First-principles data

Formula, Space group, Case, Method, Remark, Result, experiment
B2 LuMg, "Pm-3m, cubic", -, RPBE, -, lattice parameter along the a axis 3.772 Å, a = 3.727 Å (diffraction)
bare Mo(110) slab, -, "reaction OctPO3H2 → C8H18O3P* + H* (by C-H scission; OctPO3H2 = octylphosphonic acid), in-plane cell area 1.54 nm², pressure of the gas 10 Pa", transition-state theory on optB88-vdW//r2SCAN+rVV10, r2SCAN+rVV10 missed its lab check on sticking probabilities; crowded by its periodic images; with estimated vibrations, "log10 of the net rate per site in s⁻¹ at 150 °C, ignoring competing reactions 4.1; log10 of the net rate per site in s⁻¹ at 250 °C, ignoring competing reactions 4.2; log10 of the net rate per site in s⁻¹ at 350 °C, ignoring competing reactions 4.2; log10 of the net rate per site in s⁻¹ at 450 °C, ignoring competing reactions 4.1", -
3C-silicon carbide, "F-43m, cubic", "calcium at the silicon position, defect density 1e20 cm-3, +1 charge state, 3 unpaired spins, electron-phonon scattering not included", HSE06 (partly with r2SCAN force constants) + T-matrix and Boltzmann transport, "the same calculation in r2SCAN missed its lab check on dopants that give free carriers; leaves out scattering by the defect's spin or reorientation; from a small supercell, whose images affect the defect strongly", average defect scattering rate of 2 THz phonons from mass contrast alone 0.012 ns⁻¹; average defect scattering rate of 3 THz phonons from mass contrast alone 0.071 ns⁻¹; average defect scattering rate of 4 THz phonons from mass contrast alone 0.27 ns⁻¹; average defect scattering rate of 6 THz phonons from mass contrast alone 2.3 ns⁻¹; average defect scattering rate of 8 THz phonons from mass contrast alone 17 ns⁻¹; average defect scattering rate of 12 THz phonons from mass contrast alone 20 ns⁻¹, -
ZrO₂ in the tetragonal P42/nmc phase with 6.25% germanium substitution on the cation sublattice, -, "in-plane cell vectors of the polar phase's (111) plane scaled by -2% biaxial strain, own orientation of lowest energy, one special quasi-random Zr₃₀Ge₂O₆₄ cell", HSE06 on r2SCAN+rVV10 geometries, the same calculation in r2SCAN+rVV10 missed its lab check, ΔE vs. polar Pca21 film -40.8 meV per formula unit, -
gaseous Zn(CH2tBu)Cl, -, name: chloro(neopentyl)zinc, binary-encounter-Bethe (BEB) theory on Hartree-Fock orbitals with an ωB97M-V threshold, not checked against measurements, electron-impact total ionization cross section (TICS) at 10 eV 0.00410 Å²; electron-impact total ionization cross section (TICS) at 12 eV 0.305 Å²; electron-impact total ionization cross section (TICS) at 15 eV 2.00 Å²; electron-impact total ionization cross section (TICS) at 20 eV 6.13 Å²; electron-impact total ionization cross section (TICS) at 30 eV 12.2 Å²; electron-impact total ionization cross section (TICS) at 50 eV 17.4 Å², -
monoclinic hafnia, -, "chromium at the hafnium position, overall spin moment 3 μB when the defect charge is -1, 4 μB when it is -2", DD-r2SCAN, the host also self-traps holes; such values missed their lab check, vertical photoluminescence energy for hole capture at charge -2 2.86 eV; Franck-Condon photoionization energy for hole release from charge -1 6.44 eV, -
Si substituted for Cu at the (211) twin boundary of θ-phase CuAl₂, -, 1 solute atom per 0.74 nm², r²SCAN, not checked against measurements, "ΔE_seg for the lowest-energy segregation site, bulk CuAl₂ substitutional reference (negative = attractive) -0.16 eV", -
interstitial H in a-InGaZnO₄ cooled at a rate of 3 K ps⁻¹, -, site-averaged (7 sites) with 1 Ga + 1 Zn in the surrounding shell, HSE06, a learned potential made the glass; not checked against measurements; in r2SCAN it would probably ionise first at some sites, minimum one-step diffusion barrier for H hopping between metal neighbors in the -1 charge state 0.51 eV, -
β-silicon nitride, -, "carbon in an interstitial position, μ_tot(q = +1) = 1 μB, μ_tot(q = 0) = 2 μB, q = +1 in a metastable atomic configuration", DD-r2SCAN, -, ΔQ (+1/0) 8.56 amu^½ Å; maximum displacement of any atom between the q = +1 and q = 0 geometries 1.99 Å, -
ferroelectric LiNbO3, R3c, interstitial Cr, HSE06, this charge state isn't settled, nearest-neighbor Cr-O distance (charge state +2) 1.96 Å, -
SiFI adsorbed on the Co/Si-terminated CoSi(100) surface, -, -, RPBE//rev-vdW-DF2, the same calculation in rev-vdW-DF2 missed its lab check, "formation energy with HF(g), SiH₄(g), HI(g) and H₂(g) as reference species -2.39 eV", -
a Si vacancy near the interface of SiO2 on Si(001) under 1.5% biaxial tension, -, "7.6 Å into the Si from interface 1, at a site bonded to 4 Si", HSE06, one site in one model; this method missed its lab check, vertical CTL (+1 → 0) referenced to the Si VBM 0.23 eV; lattice relaxation energy following the vertical +1 → 0 transition 0.14 eV; vertical CTL (0 → +1) referenced to the Si VBM -0.34 eV; lattice relaxation energy following the vertical 0 → +1 transition 0.43 eV; ΔQ (+1/0) 6.1 amu^½ Å, -